Calculated properties

Within MACE-MPA-0+D3(BJ) (machine-learned potential), NaBaP (P-62m) is found to have a mean atomic volume of 27.4 Å3/atom. Experimentally, it has a volume of 28.37 Å³/atom (diffraction).

Within GFN1-xTB (tight binding), Ge (Cmcm) is found to have a mean atomic volume of 24.4 Å3/atom. As measured, Ge (Fd-3m) has a volume of 22.64 Å³/atom (298 K, diffraction).

Within PET-OMat-S (machine-learned potential), tetragonal MoSi2 is found to have a mean atomic volume of 13.6 Å3/atom. In experiments on MoSi2 (I4/mmm), the volume is 13.42 Å³/atom (diffraction).

Ga2AlAsN2 (Pm) was studied in PBEsol, where its mean atomic volume equals 15.1 Å3/atom.

Within PET-OMAD-S (machine-learned potential), TiSn3S4Te3Se (Cm) is found to have a mean atomic volume of 25.9 Å3/atom.

Within PBE, ordered GaSb0.25P0.75 (P-43m) is found to have a mean atomic volume of 23.0 Å3/atom.

Within PET-OMat-S+D3(BJ) (machine-learned potential), β-ZrNI is found to have a mean atomic volume of 20.7 Å3/atom.

ordered Cs0.5Rb0.5O (Imm2) was studied in MACE-MPA-0 (machine-learned potential), where its mean atomic volume equals 25.9 Å3/atom.

Within PBEsol, Mg2ZnO3 (P2_1/m) is found to have a mean atomic volume of 9.5 Å3/atom.

Within MACE-MPA-0 (machine-learned potential), Y2O3 (P-421c) is found to have a mean atomic volume of 18.5 Å3/atom. Experimentally, Y2O3 (Ia-3) has a volume of 14.89 Å³/atom (diffraction).

Within PET-OMat-S (machine-learned potential), TaRuNiAl (P4mm) is found to have a mean atomic volume of 14.2 Å3/atom.

BaPtSi3 (I4mm) was studied in r2SCAN, where its mean atomic volume equals 19.7 Å3/atom.

Within PBEsol, BaSrZr2O6 (Pmm2) is found to have a mean atomic volume of 14.4 Å3/atom.

Within SevenNet-l3i5 (machine-learned potential), ordered Ge0.5Si0.5O2 (P2_1) is found to have a mean atomic volume of 15.5 Å3/atom.

Within PBE, hexagonal Gd2O3 (P-3m1) is found to have a mean atomic volume of 14.5 Å3/atom. Experimentally, Gd2O3 (Ia-3) has a volume of 15.70 Å³/atom (diffraction).

Within revPBE, CdBiS2Br (C2/m) is found to have a mean atomic volume of 27.3 Å3/atom. Experiment gives CdBiS2Br (C2/m) a volume of 24.94 Å³/atom (293 K, diffraction).

Within PBE+D3(BJ), ordered In0.75Ga0.25P0.5Sb0.5 (Fmm2) is found to have a mean atomic volume of 28.8 Å3/atom.

ordered Al0.25Ga0.75Te0.25Se0.25S0.5 (P1) was studied in PBEsol (remark: doubtful), where its mean atomic volume equals 25.6 Å3/atom.

Bi3SbTe6 (Pm) was studied in r2SCAN+rVV10, where its mean atomic volume equals 34.5 Å3/atom.

Within PBEsol, TiPdSi2 (P2_1/m) is found to have a mean atomic volume of 14.7 Å3/atom.

ordered FeTe0.5Se1.5 (Pm) was studied in PET-OMat-S (machine-learned potential), where its mean atomic volume equals 17.8 Å3/atom.

Within Vashishta (force field), low cristobalite (SiO2) is found to have a mean atomic volume of 13.5 Å3/atom. Measurements on it find a volume of 14.27 Å³/atom (296 K, diffraction).

Within optB88-vdW, W2NbMoGe2Si6 (Pm) is found to have a mean atomic volume of 14.6 Å3/atom.

Within PET-OMat-S (machine-learned potential), hexagonal close-packed Li is found to have a mean atomic volume of 20.1 Å3/atom. When Li (P63/mmc) is measured, the volume is 21.34 Å³/atom (78 K, diffraction).